Computed values

When InVC2 (R3m, rhombohedral) is calculated with rSCAN, the theoretical Eg (direct) is 1.366 eV.
Experiment gives Ge2SSe (alloy, Pnma) a smallest direct gap of 1.38 eV (polarised absorption and photoreflectance). We ran DFT-LDA on Ge2SSe (Pmc21) and found that its theoretical Eg (direct) is 1.165 eV.
In experiments on bulk InSe (rhombohedral, R3m), the smallest direct gap is 1.35 eV. We ran HSE06@PBE on a free-standing 2D crystal of rhombohedral indium(II) selenide (2-layer slab) and found that its theoretical Eg (direct) is 1.736 eV.
When bulk Sb2S3 (Pnma) is measured, the smallest direct gap is 1.72 eV (single crystal, direct, optical absorption). When a free-standing 2D crystal of diantimony trisulfide (Sb2S3) (R-3m, rhombohedral) (3-layer slab) is calculated with hybrid DFT (HSE06), the theoretical Eg (direct) is 0.731 eV.
When the (10-10) facet of ScGaN2 (R-3m, rhombohedral) (thickness t = 5.4 Å) is calculated with DFT (PBEsol) (remark: doubtful: the cells may differ in a second way, such as a distortion that only some of them made, so their differences needn't come from the stated change), the theoretical Eg (direct) is 0.874 eV.
We ran HSE06@PBE on a free-standing 2D crystal of W2MoS6 (Cm, monoclinic) (3-layer slab) and found that its theoretical Eg (direct) is 2.164 eV.
When the (100) facet of BiCuSeO (P4/nmm, tetragonal) (thickness t = 3.9 Å) is calculated with vdW-DF-cx, the theoretical Eg (direct) is 0.694 eV.
Measurements on bulk ZnS (4H, P63mc) find a band gap of 3.85 eV. We ran DFT (r2SCAN) on the (11-20) facet of 4H-zinc monosulfide (P6_3mc, hexagonal) (thickness t = 9.5 Å) and found that its theoretical Eg (direct) is 3.158 eV.
When the (11-20) facet of Ga2Al3Sb5 (R3m, rhombohedral) (thickness t = 4.4 Å) is calculated with DFT (PBE), the theoretical Eg (direct) is 1.408 eV.
When the (11-20) surface of InGaAlAs3 (P3m1) (4.1 Å film) is calculated with DFT (PBE), the theoretical Eg (direct) is 1.890 eV.
When the (11-20) facet of ilmenite-type zinc metagermanate (thickness t = 5.0 Å) is calculated with DFT-LDA, the theoretical Eg (direct) is 1.891 eV.
As measured, LaAlO3 (R-3c) has a band gap of 5.6 eV (perovskite). We ran hybrid DFT (HSE06) on rhombohedral LaAlO3 (R-3c) and found that its theoretical Eg (direct) is 5.377 eV.
In the lab, bulk MgSe (zincblende, F-43m) shows a band gap of 4.0 eV. When the (110) surface of zinc-blende MgSe (F-43m) (4.2 Å film) is calculated with HSE06@PBE, the theoretical Eg (direct) is 4.019 eV.
When MgGeN2 (Pna21) is measured, the band gap is 4.28 eV (film, optical transmittance). When the (11-20) facet of magnesium germanium nitride (MgGeN2) (R3m, rhombohedral) (thickness t = 6.4 Å) is calculated with HSE06@PBE, the theoretical Eg (direct) is 2.167 eV.
In experiments on BN (hexagonal (layered), P63/mmc), the smallest direct gap is 6.42 eV (film, 300 K, photocurrent excitation spectroscopy). When a sheet of BN (Fmm2) (2 layers) is calculated with HSE06@PBE, the theoretical Eg (direct) is 5.754 eV.
Experimentally, bulk Si (Fd-3m) has a smallest direct gap of 3.4 eV (300 K). We ran DFT (PBEsol) on the (111) facet of diamond cubic elemental silicon (film thickness: 6.3 Å, termination: H) and found that its theoretical Eg (direct) is 1.948 eV.
We ran PBE+D3 on the (11-20) surface of InGaNAs (R3m) (3.7 Å film) and found that its theoretical Eg (direct) is 1.515 eV.
In the lab, GeSe (Pnma) shows a smallest direct gap of 1.52 eV (nanostructure, 4 layers, diffuse reflectance). When a free-standing 2D crystal of alpha-germanium(II) selenide (Pnma, orthorhombic) (2-layer slab) is calculated with HSE06@PBE, the theoretical Eg (direct) is 1.409 eV.
Experimentally, bulk InN (zincblende, F-43m) has a band gap of 0.61 eV (direct). When the (110) facet of zinc-blende indium mononitride (thickness t = 3.5 Å) is calculated with DFT (PBE), the theoretical Eg (direct) is 1.411 eV.
When the (010) facet of KY2AgO4 (C2/m, monoclinic) (thickness t = 6.8 Å) is calculated with DFT (PBE), the theoretical Eg (direct) is 2.607 eV.
When the (11-20) facet of In5P4Sb (R3m, rhombohedral) (thickness t = 8.5 Å) is calculated with vdW-DF-cx, the theoretical Eg (direct) is 1.220 eV.
When the (11-20) surface of GeSi5 (P3m1) (5.8 Å film, hydrogen-capped) is calculated with HSE06@PBE, the theoretical Eg (direct) is 2.155 eV.
We ran HSEsol on a free-standing 2D crystal of magnesium aluminium hydride (MgAl2H8) (P-3m1, trigonal) (layer count 1) and found that its theoretical Eg (direct) is 6.046 eV.
We ran PBE+D3(BJ) on a (111)-oriented slab of strontium difluoride (SrF2) (thickness ≈ 10 Å) and found that its theoretical Eg (direct) is 6.370 eV.
Measurements on bulk PbF2 (CaF2 type, Fm-3m) find a band gap of 5.0 eV (approximate). When the (001) facet of orthorhombic plumbous fluoride (thickness t = 11.5 Å) is calculated with revTPSS, the theoretical Eg (direct) is 4.708 eV.
We ran DFT (PBEsol) on the (110) facet of Rb2Se3 (Cmc2_1, orthorhombic) (thickness t = 6.2 Å) and found that its theoretical Eg (direct) is 1.336 eV.
We ran HSEsol on the (11-20) surface of Y2GaInN4 (R-3m) (6.7 Å film) and found that its theoretical Eg (direct) is 1.579 eV.
When the (11-20) facet of TlGaPAs (P3m1, trigonal) (thickness t = 10.2 Å) is calculated with DFT (PBEsol), the theoretical Eg (direct) is 0.610 eV.
We ran DFT (PBE) on the (100) surface of Ga3P2As (I-4m2) (5.8 Å film) and found that its theoretical Eg (direct) is 0.782 eV.
We ran HSEsol on the (010) facet of Sn2Sb2Se5 (Cm, monoclinic) (thickness t = 11.8 Å) and found that its theoretical Eg (direct) is 1.525 eV.
When the (010) surface of Sn3Ge3SeS2Te3 (Cm) (18.6 Å film) is calculated with revPBE, the theoretical Eg (direct) is 0.570 eV.
In experiments on bulk KF (Fm-3m), the band gap is 10.8 eV. When the (001) surface of KF (Fm-3m) (15.9 Å film) is calculated with DFT-LDA, the theoretical Eg (direct) is 5.483 eV.